Calculated properties

| crystal | symmetry | case | method | remark | result | lab value |
|---|---|---|---|---|---|---|
| CuSnO2 | - | sheet | optB86b-vdW | doubtful | work function φ 5.45 eV | - |
| SnPt2S2Te3Se | - | sheet, +1.2% uniaxial strain along a shortest lattice vector | DFT-r2SCAN | - | calculated VBM–CBM gap 1.40 eV | - |
| ThIr2Si2 | P4/nmm | +1.5% biaxial strain in the (001) plane | SevenNet-0 (machine-learned potential) | - | volume per atom 17.8 Å3/atom | - |
| magnesium bromide | R-3m, No. 166 | - | PBE+D3 | - | volume per atom 27.1 Å3/atom | - |
| GeTi | F-43m, No. 216 | - | DFT-r2SCAN | - | volume per atom 24.7 Å3/atom | - |
| vacancy-ordered double perovskite cesium tellurium chloride | - | -1% [110] uniaxial strain | DFT-PBEsol | without LO-TO splitting | top zone-centre optical mode 278 cm^-1 | unstrained Cs2TeCl6 (Fm-3m): highest zone-centre phonon 286 cm⁻¹ (powder, Raman) |
| Ca2O8TeW | I-4, No. 82 | - | SevenNet-0 (machine-learned potential) | - | min. optical phonon freq. at Γ (imag. as negative) 73.38 cm^-1 | - |
| niobium diselenide | - | free-standing 2D crystal, +1.2% in-plane biaxial strain | SevenNet-0 (machine-learned potential) | - | min. optical phonon freq. at Γ (imag. as negative) 101.2 cm^-1 | - |
| Al8LaMn4 | I4/mmm, No. 139 | ε_biax = -0.75% in the (001) plane | MACE-MPA-0 (machine-learned potential) | - | strain energy per atom 1.288 meV/atom; half-trace of the in-plane stress tensor (compression negative) -1.769 GPa | - |
| GeSi3 | Pmc21, No. 26 | sheared by +4.5% between the [001] and [100] axes | DFT-PBEsol | without LO-TO splitting | top zone-centre optical mode 488 cm^-1 | Si0.75Ge0.25 (diamond-type random alloy, Fd-3m): highest zone-centre phonon 502 cm⁻¹ (film, 300 K, Raman scattering) |
| Cr2Tl | I4/mmm, No. 139 | - | DFT-PBEsol | - | min. optical phonon freq. at Γ (imag. as negative) 125.5 cm^-1 | - |
| GeSn7 | P-43m, No. 215 | +0.8% [110] uniaxial strain | optB88-vdW | - | calculated VBM–CBM gap 0.00 eV | - |